Computed values

PdNiSi₂ (space group Pmn2₁), under uniaxial strain of -1% in the [001] direction; PBEsol; a-axis length 3.420 Å; unit-cell parameter b 5.359 Å; c-axis length 5.766 Å; ρ 6.954 g/cc; average nearest-neighbor distance 2.329 Å; min. Pd–1NN distance 2.329 Å
W₂SSe₃, two-dimensional (2D) nanosheet; HSE06@PBE (remark: doubtful); ionization potential (IP) 5.22 eV
Al₂InGaO₆ (space group P-3m1), under uniaxial strain of +1.5% in the [0001] direction; PBE; theoretical band gap E_g 2.87 eV
HfCo₂ (space group Fd-3m); revTPSS; volume per atom 12.9 Å³/atom [experiment: volume = 13.68 Å³/atom (diffraction)]
MgCd₄ZnTe₆ (space group Cm); LDA (remark: doubtful: it includes the strain energy of another functional's geometry); formation enthalpy -0.30 eV atom⁻¹
Ce2Ru3Pt3B4 (space group P6/mmm); PBEsol (remark: doubtful); magnetic moment per atom 0.06 μB/atom
Al₂TeSe (space group R3m); PET-OMAD-S+D3(BJ) (machine-learned potential); G_VRH 13.09 GPa; aggregate Young's modulus Y (VRH) 35.03 GPa; elastic constant C11 78.35 GPa; elastic constant C12 26.74 GPa; elastic constant C13 17.80 GPa; elastic constant C33 51.82 GPa
CuBiO2 (space group Immm), -1.5% biaxial strain in the (010) plane; PBEsol; theoretical min. direct gap 0.654 eV
SnSSe (space group P3m1); PBE+D3(BJ); ρ 5.561 g/cc; average nearest-neighbor distance 2.707 Å; a-axis length 3.709 Å; c-axis length 23.04 Å; average Sn-site bond length (6 nearest neighbors) 2.720 Å
TiTaNbCo₉ (space group Amm2), under uniaxial strain of +2% in the [100] direction; PBE (remark: doubtful: the cells may be in different spin or electronic states, so their differences needn't come from the stated change); magnetic moment per atom 0.49 μB/atom
SnSb (space group P6/mmm), external pressure of 1.5 GPa; r2SCAN (remark: without LO-TO splitting); maximum zone-center phonon frequency (no LO-TO splitting) 137 1/cm
TaNbTe₅ (space group Pm); LDA; mean density of states in a window of roughly ±0.2 eV centred on E_F 0.777 states/eV per atom